First-principles data

Within mBEEF, Zn2CdMgS4 in P-42m (-2% biaxial strain parallel to (001)) is found to have an elastic strain energy of 7.215 meV per atom and a mean biaxial stress (tension positive) of -2.023 GPa.
InAl2PAs2 in I-4m2 (-1% uniaxial strain along [110]) was studied in DFT (LDA), where its elastic strain energy equals 0.520 meV per atom and its σ_uniaxial (tensile > 0) equals -0.681 GPa.
Rb2TeBr4I2 in I4/m was studied in DFT (LDA), where its reciprocal of the direction-averaged inverse hole effective mass equals 1.006 m₀.
Ti3HfAl2C2 in P3m1 was studied in DFT-PBEsol, where its heat of formation equals -0.74 eV/atom.
AuPt5 in P4/mmm was studied in EAM (force field) (remark: without LO-TO splitting), where its maximum zone-center phonon frequency (no LO-TO splitting) equals 147 cm-1.
Within DD-RSH-CAM, CuLuO2 in P63/mmc is found to have a calculated VBM–CBM gap of 4.90 eV.
Within AM05, BaAg2Al in R-3m is found to have a volume per atom of 26.1 Å^3/atom.
Ga2Se3S2 in Cm was studied in DFT (LDA), where its electron band mass equals 0.19 m₀.
GaMnLa in P4/nmm was studied in DFT-PBEsol (remark: not the ground state), where its lowest optical phonon frequency at Γ (imaginary shown as negative) equals 74.20 cm-1.
Cd4SSe3 in R3m (-2% biaxial strain parallel to (0001)) was studied in DFT-HSE06, where its calculated VBM–CBM gap equals 1.49 eV.
Within rigid-ion Morse (force field), antifluorite Li2O (+4.5% axial strain along [001] at fixed cross-section) is found to have a lowest optical phonon frequency at Γ (imaginary shown as negative) of 426.5 cm-1.
Within DD-RSH-CAM, B2 BaTe (-1.5% biaxial strain parallel to (001)) is found to have a calculated direct gap E_g,dir of 1.648 eV.
SnTiZrS6 in Cm was studied in rVV10, where its heat of formation equals -1.17 eV/atom.
Within HISS, Ba4C3F in Pm-3m (on the lattice of Ba4O3F) is found to have a calculated VBM–CBM gap of 0.00 eV.
BiIn4Sb2Se in I-42m was studied in BEEF-vdW, where its volume per atom equals 38.4 Å^3/atom.
Within DFT-HSE06, InScN2 in P4/nmm is found to have a volume per atom of 11.9 Å^3/atom.
Within DFT-r2SCAN, ZnTlAs3O6 in R3 is found to have an electron band mass of 0.74 m₀.
Within DFT-PBEsol, InB3N3P in R3m (remark: doubtful: the gap is so narrow that the bands may be inverted) is found to have a reciprocal of the direction-averaged inverse hole effective mass of 0.380 m₀.
Within DFT (LDA), K4Br2IClF4 in Amm2 is found to have a calculated VBM–CBM gap of 1.58 eV.
Within DFT-HSE06, In2Sc6O in Fm-3m is found to have a DOS near E_F (about ±0.2 eV) of 0.866 states/eV per atom.
SnFCl in P4/nmm was studied in QSGW, where its calculated VBM–CBM gap equals 4.45 eV.
Cs4BeBi2 in R-3m was studied in PET-OMat-S (machine-learned potential), where its elastic stiffness c44 equals 3.03 GPa, its polycrystalline Poisson's ratio ν (Hill average) equals 0.306, its v_L (polycrystal) equals 1.797 km s⁻¹, its transverse wave speed c_T in a polycrystalline solid equals 0.951 km s⁻¹ and its Debye temperature (elastic) equals 83.45 K.
Within HSE12, FeSbAs in Pmn21 is found to have a calculated VBM–CBM gap of 1.45 eV.
L12 Ru3Nb (-1.6% biaxial strain parallel to (111)) was studied in DFT-r2SCAN, where its volume per atom equals 14.2 Å^3/atom.
AlPdZrMg in F-43m was studied in PET-OMat-S (machine-learned potential), where its volume per atom equals 18.1 Å^3/atom.
ZnBa2H6 in P-3m1 (+2.4% biaxial strain parallel to (0001)) was studied in DFT-HSE06, where its calculated VBM–CBM gap equals 2.37 eV.
KSnClI2 in P21/m was studied in r²SCAN+rVV10, where its electron band mass equals 0.61 m₀.
Within r²SCAN+SOC, Cd4Ca4SiGe3 in I4mm is found to have a volume per atom of 23.6 Å^3/atom.
Within DFT-r2SCAN, NiZnSb2 in P-3m1 (cell parameters taken from AuNiSb2) is found to have a 300 K lattice-scattering resistivity in the basal plane of 21.80 μΩ cm, a phonon-limited electrical resistivity ρ_c at 300 K of 25.77 μΩ cm, an electron-phonon coupling strength λ of 0.504 and an average distance an electron travels between collisions at 300 K of 6.966 nm.
BaSrCd4In2Ga2 in Amm2 was studied in DFT-r2SCAN, where its lowest optical phonon frequency at Γ (imaginary shown as negative) equals 42.17 cm-1.
Within PET-MAD-S 1.6 (machine-learned potential), InNaTe2 in C2 is found to have a volume per atom of 33.2 Å^3/atom. Experiment gives InNaTe2 (I4/mcm) a volume of 31.53 Å³/atom (diffraction).
Within SevenNet-l3i5 (machine-learned potential), Ta4Mo3 in P6/mmm (on the lattice of Ta4Cr3) is found to have a lowest optical phonon frequency at Γ (imaginary shown as negative) of 107.1 cm-1.